{"compound": "beta-NaS", "space_group": "P63/mmc", "system": "+0.5% uniaxial strain along [0001]", "method": "CHGNet 0.3.0 (machine-learned potential)", "atomic volume [Å³/atom]": 23.2, "lab value": "unstrained NaS (R-3m): volume 26.23 Å³/atom (diffraction)"}
{"compound": "SnBi intermetallic", "space_group": "P6_3/mmc", "method": "WC", "remark": "doubtful: it includes the strain energy of another functional's geometry", "energy relative to the Cmce phase [meV per atom]": 42.79}
{"compound": "ordered LiTa0.5Nb0.5O3", "space_group": "R3", "system": "uniaxially strained by -0.8% along [0001]", "method": "GGA-PBEsol", "harmonic average of the effective mass of holes over crystal directions [mₑ]": 1.911}
{"compound": "hafnium niobium germanide HfNbGe4", "space_group": "F222", "method": "GGA-PBEsol", "atomic volume [Å³/atom]": 16.5}
{"compound": "IrCuAl intermetallic", "space_group": "Fmmm", "method": "GGA-PBEsol", "D(E) averaged from about 0.2 eV below to about 0.2 eV above EF [states/eV per atom]": 0.431}
{"compound": "NbAsI", "space_group": "Cm", "method": "PET-OMat-S (machine-learned potential)", "atomic volume [Å³/atom]": 27.4}
{"compound": "Zn6STe5", "space_group": "Cm", "system": "+2% (010) biaxial strain", "method": "GGA-PBE", "length of lattice vector a [Å]": 16.17, "lattice constant b [Å]": 4.218, "c-axis lattice parameter [Å]": 10.38, "D_calc [g cm⁻³]": 5.181, "mean nearest-neighbour distance [Å]": 2.587, "minimum first-shell distance around Te [Å]": 2.645}
{"compound": "SiC", "space_group": "R3m", "method": "MACE-MPA-0 (machine-learned potential)", "lowest optical phonon frequency at Γ (imaginary shown as negative) [cm^-1]": 116.8}
{"compound": "ordered Si1.5Ge3.5C", "space_group": "Cm", "method": "optB86b-vdW", "atomic volume [Å³/atom]": 18.6}
{"compound": "ordered Al0.6In0.4N", "space_group": "R-3m", "method": "GGA-PBEsol", "atomic volume [Å³/atom]": 10.0}
{"compound": "K2NiF4-type Ba2RuO4", "space_group": "I4/mmm", "system": "-1% uniaxial strain along [100]", "method": "GGA-PBEsol", "D(E) averaged from about 0.2 eV below to about 0.2 eV above EF [states/eV per atom]": 0.554, "total energy per atom referenced to zero strain [meV per atom]": 0.377, "uniaxial tensile stress (negative in compression) [GPa]": -1.003}
{"compound": "aluminum nitride AlN", "space_group": "P6_3/mmc", "system": "uniaxially strained by -0.75% along [11-20]", "method": "PBEsol+D3", "remark": "doubtful", "CBM effective mass [mₑ]": 0.44}
{"compound": "CsCl-type LiAg", "space_group": "Pm-3m", "system": "-1% uniaxial strain along [110]", "method": "vdW-DF-C09", "remark": "without LO-TO splitting", "highest optical phonon frequency at Γ [cm^-1]": 360}
{"compound": "Ag3Cu3Sn2 intermetallic", "space_group": "Pm", "system": "+2% strain along [001], no Poisson relaxation", "method": "GGA-PBE", "mean nearest-neighbour distance [Å]": 2.806, "minimum first-shell distance around Ag [Å]": 2.753, "longest Ag–neighbour distance in the first coordination sphere [Å]": 3.143}
{"compound": "ordered K0.5Na0.5HSe", "space_group": "Pm", "method": "MACE-MPA-0+D3(BJ) (machine-learned potential)", "remark": "doubtful: it relaxed to a cell whose proportions differ from the given one's by over 8%", "lowest optical phonon frequency at Γ (imaginary shown as negative) [cm^-1]": 42.35}
{"compound": "In", "space_group": "I4/mmm", "method": "r²SCAN", "atomic volume [Å³/atom]": 26.8, "lab value": "volume 25.49 Å³/atom (diffraction)"}
{"compound": "Cs2PtBr3F3", "space_group": "Fmm2", "method": "PET-MAD-S 1.6 (machine-learned potential)", "atomic volume [Å³/atom]": 28.8}
{"compound": "rock-salt PbSe", "system": "relaxed from the rocksalt structure", "method": "DFT-LDA", "computed band gap [eV]": 0.22, "lab value": "band gap 0.27 eV (halite)"}
{"compound": "copper cobalt tin sulfide Cu2CoSnS4", "space_group": "Fmm2", "method": "WC", "largest atomic spin magnetic moment [μB]": 1.950}
{"compound": "Ta2AsP", "space_group": "Imm2", "method": "r²SCAN", "length of lattice vector a [Å]": 3.365, "lattice constant b [Å]": 3.401, "c-axis lattice parameter [Å]": 11.58, "D_calc [g cm⁻³]": 11.72, "mean nearest-neighbour distance [Å]": 2.551, "minimum first-shell distance around As [Å]": 2.601}
{"compound": "In2BiBr", "space_group": "Imm2", "system": "+1.5% biaxial strain in the (001) plane", "method": "PET-OMat-S (machine-learned potential)", "remark": "doubtful: it relaxed to a cell whose proportions differ from the given one's by over 8%", "atomic volume [Å³/atom]": 32.9}
{"compound": "MnFe2Ni9", "space_group": "P-3m1", "method": "PET-OMat-S (machine-learned potential)", "atomic volume [Å³/atom]": 11.1}
{"compound": "CaHfO2F2", "space_group": "R3m", "system": "uniaxially strained by -0.8% along [11-20]", "method": "PET-OMAD-S (machine-learned potential)", "total energy per atom referenced to zero strain [meV per atom]": 0.366, "uniaxial tensile stress (negative in compression) [GPa]": -1.220}
{"compound": "ordered Hg0.5Zn0.5Se", "space_group": "P3m1", "system": "uniaxially strained by +1% along [0001]", "method": "GGA-PBE", "atomic volume [Å³/atom]": 27.6}
{"compound": "Fe3PdPt3Ni5 intermetallic", "space_group": "Pmmm", "method": "MACE-MPA-0 (machine-learned potential)", "atomic volume [Å³/atom]": 13.0}
{"compound": "ordered Ge0.3Si0.7", "space_group": "Imm2", "method": "GGA-PBE", "remark": "doubtful: it includes the strain energy of another functional's geometry", "ΔEf [eV per atom]": 0.02}
{"compound": "cubic SnHfO3", "method": "GGA-PBEsol", "CBM effective mass [mₑ]": 0.24}
{"compound": "cubic AlAs", "method": "PW91", "atomic volume [Å³/atom]": 23.9, "lab value": "volume 22.67 Å³/atom (diffraction)"}
{"compound": "Hf3ZrC2N2", "space_group": "I4/mmm", "system": "-2.25% biaxial strain in the (001) plane", "method": "r²SCAN", "atomic volume [Å³/atom]": 11.7}
{"compound": "indium gallium aluminum phosphide In3GaAl2P6", "space_group": "P3m1", "method": "r²SCAN", "harmonic average of the effective mass of holes over crystal directions [mₑ]": 0.299}
{"compound": "NaCl-type ZnS", "method": "GGA-PBEsol", "E − EZB [meV per atom]": 271.4}
{"compound": "Ti3NbCo8 intermetallic", "space_group": "R3m", "method": "GGA-PBE", "D(E) averaged from about 0.4 eV below to about 0.4 eV above EF [states/eV per atom]": 1.427}